Within PBEsol, RuPd3Co2Si3 (Amm2) (remark: without LO-TO splitting) is found to have a highest Γ-point phonon frequency of 418 cm-1.
Sc2Rh4GaAl (P4/mmm) was studied in PBEsol (remark: without LO-TO splitting), where its highest Γ-point phonon frequency equals 365 cm-1.
Within PBEsol, Hf3Co4Al (R-3m) (remark: without LO-TO splitting) is found to have a highest Γ-point phonon frequency of 280 cm-1.
Within PBEsol, Ti2PtNiGe2 (R3m) (remark: without LO-TO splitting) is found to have a highest Γ-point phonon frequency of 295 cm-1.
Within PBEsol, GeSiO4 (I41md) (+3% biaxial strain in the (001) plane) (remark: without LO-TO splitting) is found to have a highest Γ-point phonon frequency of 826 cm-1.
CoNi3 (P4/nmm) was studied in EAM (force field) (remark: without LO-TO splitting), where its highest Γ-point phonon frequency equals 318 cm-1.
Within PET-OMat-S+D3(BJ) (machine-learned potential), Cd5ZnSe4Te2 (P3m1) (remark: without LO-TO splitting) is found to have a highest Γ-point phonon frequency of 214 cm-1.
PtCu6Ga (P-6m2) was studied in PET-OMat-S (machine-learned potential) (remark: without LO-TO splitting), where its highest Γ-point phonon frequency equals 228 cm-1.
Within PBEsol, YPdAu4 (R3m) (remark: without LO-TO splitting) is found to have a highest Γ-point phonon frequency of 261 cm-1.
CuPdSn6 (R-3) was studied in PBEsol (remark: without LO-TO splitting), where its highest Γ-point phonon frequency equals 203 cm-1.
Within PBEsol, Sr2Nb2O7 (C2/m) (remark: without LO-TO splitting) is found to have a highest Γ-point phonon frequency of 855 cm-1. Measurements on Sr2Nb2O7 (Cmc21) find a highest zone-centre phonon of 864.9 cm⁻¹ (300 K, Raman scattering).
Within EAM (force field), Ti2MoNi (P4/mmm) (remark: without LO-TO splitting) is found to have a highest Γ-point phonon frequency of 256 cm-1.